MACE-MPA-0 (machine-learned potential) predicts that CrPd6Au2 (space group C2/m) has a bulk elastic modulus of 146 GPa. SevenNet-l3i5 (machine-learned potential) gives Nb2PtAl3 (space group P6_3/mmc, No. 194) a bulk elastic modulus of 170 GPa. PET-OMat-S (machine-learned potential) gives Sn8GeSi7 (space group P-4, No. 81) a bulk elastic modulus of 52 GPa. Measurements on NpTe (Fm-3m) find a bulk modulus of 62 GPa. PBEsol+D3(BJ) gives neptunium monotelluride (space group Pm-3m, No. 221) a bulk elastic modulus of 90 GPa. PBEsol predicts that Ba4RuAu (space group C2/m, No. 12) has a bulk elastic modulus of 13 GPa. EAM (force field) gives Ni2AgCu2Al5 (space group C2/m) (remark: doubtful: it relaxed to a cell whose proportions differ from the given one's by over 8%) a bulk elastic modulus of 86 GPa. r2SCAN+D3(BJ) predicts that BaIn2O4 (space group R-3m) (on the lattice of BaBi2O4) has a bulk elastic modulus of 35 GPa. MACE-MPA-0 (machine-learned potential) gives VAg2 (space group Cmcm) a bulk elastic modulus of 85 GPa. N12 gives Y3CuO6 (space group P-1, No. 2) a bulk elastic modulus of 151 GPa. PBEsol gives Au3Li7 (space group C2/m, No. 12) a bulk elastic modulus of 41 GPa. MEAM (force field) gives MnFe5Ni2 (space group I4/mmm, No. 139) a bulk elastic modulus of 170 GPa. r2SCAN+D3(BJ) gives O1-NiO2 (space group P-3m1) a bulk elastic modulus of 82 GPa. PET-OMAD-S (machine-learned potential) gives CaLaAuZn (space group F-43m, No. 216) a bulk elastic modulus of 57 GPa. r²SCAN predicts that VWO4 (space group Pmn2_1, No. 31) (remark: doubtful) has a bulk elastic modulus of 118 GPa. HSE06 predicts that Zn5Sc3 (space group Cmmm, No. 65) has a bulk elastic modulus of 76 GPa. PET-MAD-S 1.6 (machine-learned potential) predicts that CsCdTlP2 (space group C2/m, No. 12) has a bulk elastic modulus of 22 GPa. optPBE-vdW predicts that NbPd7 (space group Fm-3m) (at 3 GPa) has a bulk elastic modulus of 194 GPa. MACE-MPA-0 (machine-learned potential) predicts that Cr6GaGe (space group Pm-3) has a bulk elastic modulus of 208 GPa. PET-OMAD-S+D3(BJ) (machine-learned potential) gives Li5NI2 (space group Immm, No. 71) a bulk elastic modulus of 29 GPa. PET-OMat-S (machine-learned potential) predicts that Pt5FeZn4 (space group P4/mmm, No. 123) has a bulk elastic modulus of 176 GPa. AM05 predicts that K2HfPoO6 (space group Fm-3m, No. 225) has a bulk elastic modulus of 117 GPa. PET-OMat-S (machine-learned potential) predicts that Ga2B3As3Sb2 (space group Imm2, No. 44) has a bulk elastic modulus of 80 GPa. In experiments on Ni (Fm-3m), the bulk modulus is 176 GPa (polycrystal, annealed, commercial purity). CHGNet 0.3.0 (machine-learned potential) predicts that hcp nickel (space group P6_3/mmc, No. 194) has a bulk elastic modulus of 224 GPa. r²SCAN predicts that LiMgPtBi (space group F-43m) has a bulk elastic modulus of 83 GPa.